Computed values

CeSi (Pnma); AM05; lattice constant a 8.098 Å; lattice constant b 3.834 Å; lattice constant c 5.734 Å; vs measured: a = 8.301, b = 3.966, c = 5.965 Å (295 K, neutron powder diffraction, on the paper's own axes)